r2SCAN+rVV10 predicts that Al5Sb3Te3 [Pmm2] has a formation energy of -0.36 eV/atom.
r2SCAN+rVV10 predicts that Zn3MnS4 [I-42m] has a formation energy of -0.99 eV/atom.
r2SCAN predicts that trigonal MnFe₂Co₃ intermetallic [P-3m1, trigonal] has a formation energy of -0.23 eV/atom.
r2SCAN gives β1-NiZn [P4/mmm, tetragonal] a formation energy of -0.25 eV/atom.
r2SCAN gives tetragonal BaHg₈ intermetallic [I4/mmm, tetragonal] a formation energy of -0.25 eV/atom.
r2SCAN+rVV10 predicts that monoclinic Na₃AlH₆ (trisodium hexahydroaluminate) [P2₁/c, monoclinic] has a formation energy of -0.28 eV/atom. In experiments on it, the formation enthalpy is -238 kJ/mol, or -0.247 eV per atom.
r2SCAN predicts that rhombohedral B1 P1 Si2 [R3m, rhombohedral] has a formation energy of 0.04 eV/atom.
r2SCAN predicts that cubic AgBC₄N₄ (silver tetracyanoborate) [P-43m, cubic] has a formation energy of 0.30 eV/atom.
r2SCAN gives post-perovskite sodium magnesium fluoride a formation energy of -3.48 eV/atom. When NaMgF3 (Pnma) is measured, the formation enthalpy is -1716 kJ/mol (298 K).
r2SCAN gives orthorhombic potassium tantalum arsenide (K₇TaAs₄) [Pmn2₁, orthorhombic] a formation energy of -0.63 eV/atom.
r2SCAN gives Fe2VAl [Fm-3m] a formation energy of -0.26 eV/atom.
HSE06 predicts that monoclinic C2 Fe1 Li2 O6 [P2₁/c, monoclinic] has a formation energy of -1.76 eV/atom.
r2SCAN+rVV10 gives monoclinic K₄P₂O₆·4H₂O [P2₁/c, monoclinic] a formation energy of -1.71 eV/atom.
r2SCAN predicts that Ba2Cu6P5 [I4/mmm] has a formation energy of -0.53 eV/atom.
r2SCAN predicts that orthorhombic zinc beryllium oxide (ZnBeO₂) [Pna2₁, orthorhombic] has a formation energy of -2.28 eV/atom.
r2SCAN+U predicts that tetragonal strontium molybdate has a formation energy of -2.68 eV/atom. Experiment gives it a formation enthalpy of -1561.1 kJ/mol (298 K).
HSE06 gives monoclinic lanthanum molybdenum nitride (LaMoN₃) [C2/c, monoclinic] a formation energy of -0.93 eV/atom.
r2SCAN gives orthorhombic tantalum vanadium boride (Ta₂V₃B₆) [Cmmm, orthorhombic] a formation energy of -0.83 eV/atom.
r2SCAN gives monoclinic magnesium platinum silicide (MgPt₂Si₂) [C2/m, monoclinic] a formation energy of -0.73 eV/atom.
r2SCAN+rVV10 gives tetragonal Gd₂Rh₂Hg intermetallic [P4/mbm, tetragonal] a formation energy of -0.71 eV/atom.
r2SCAN gives hexagonal C1 Co3 Ge1 La1 [P6/mmm, hexagonal] a formation energy of -0.20 eV/atom.
r2SCAN+rVV10 gives Zn2(BO3)(OH) [P21] a formation energy of -1.85 eV/atom. Experiment gives it a formation enthalpy of -3030 kJ/mol for Zn4B2H2O8 (powder, solution calorimetry in hydrochloric acid).
HSE06 predicts that orthorhombic titanium vanadium oxide (Ti₂VO₄) [Fdd2, orthorhombic] has a formation energy of -2.83 eV/atom.
r2SCAN predicts that monoclinic Fe₂Ni₃ intermetallic [C2/m, monoclinic] has a formation energy of -0.07 eV/atom.
r2SCAN+U predicts that triclinic Al1 Ni1 O6 Te1 [P1, triclinic] has a formation energy of -1.59 eV/atom.
r2SCAN+rVV10 gives orthorhombic LiAlSe₂ (lithium aluminum selenide) [Pna2₁, orthorhombic] a formation energy of -1.25 eV/atom.
r2SCAN gives orthorhombic Na₂SiO₃ (sodium metasilicate) [Cmc2₁, orthorhombic] a formation energy of -2.56 eV/atom. Experimentally, it has a formation enthalpy of -1554.9 kJ/mol (298 K).
r2SCAN gives cubic ZnCr₂O₄ (zinc chromite) [Fd-3m, cubic] a formation energy of -2.28 eV/atom. Measurements on ZnCr2O4 (Fd-3m) find a formation enthalpy of -1550 kJ/mol (298 K, thermochemical tables).
optB86b-vdW predicts that tetragonal SeI₂ (selenium diiodide) [P4₂/mnm, tetragonal] has a formation energy of 0.11 eV/atom.
r2SCAN+U gives monoclinic magnesium vanadium fluoride (MgVF₅) [C2/c, monoclinic] a formation energy of -3.38 eV/atom.
r2SCAN gives rhombohedral Fe₈Al₃ intermetallic [R-3m, rhombohedral] a formation energy of -0.17 eV/atom.
PBEsol predicts that triclinic TiV₅ intermetallic [P-1, triclinic] has a formation energy of 0.04 eV/atom.